DFT results

Zn3Se2S in Cmc2_1 by DFT-PBEsol => ΔEf -0.71 eV atom⁻¹
FePdPt2 in P4/mmm, under uniaxial strain of +1.5% in the [110] direction by LAK => magnetic moment per atom 1.20 μB/atom
LiBaP in P6_3/mmc by PBEsol+D3 => volume per atom 24.3 Å³/atom
CrSiTe3 in R-3, +2.4% [1-100] uniaxial strain, lateral dimensions fixed by DFT (LDA) => magnetic moment per atom 0.60 μB/atom; vs measured: unstrained CrSiTe3 (layered van der Waals honeycomb, R-3): saturation moment per atom 0.6 μB (single crystal, 2 K, isothermal magnetization)